formula & symmetry & system & expt. & functional & remark & result \\
\hline
InGaAlSb3 & Imm2 & - & - & DFT (PBEsol) & - & density 5.189 g/cm3; average nearest-neighbor distance ⟨d_NN⟩ 2.692 Å; cell length a 4.430 Å; cell parameter along the b axis 4.437 Å; lattice parameter c 18.78 Å; Sb-site bond length averaged over the 4 nearest neighbours 2.715 Å \\
LiInS2 (lithium indium disulfide) & No. 47 & - & LiInS2 (Pna21): band gap 3.56 eV (295 K, optical transmittance) & HSE06@PBE & doubtful: the step to a band edge, which was taken from another method's bands, may not hold here & calculated minimum vertical band gap 0.958 eV \\
cubic lead(II) titanate & No. 221 & - & - & LDA (VWN) & doubtful & electron effective mass 0.65 mₑ \\
ZnCdSeTe & P3m1 & -1% biaxial strain in the (11-20) plane & - & PET-OMAD-S (machine-learned potential) & - & strain energy E_s 1.343 meV atom⁻¹; average in-plane normal stress (+ tensile, − compressive) -0.769 GPa \\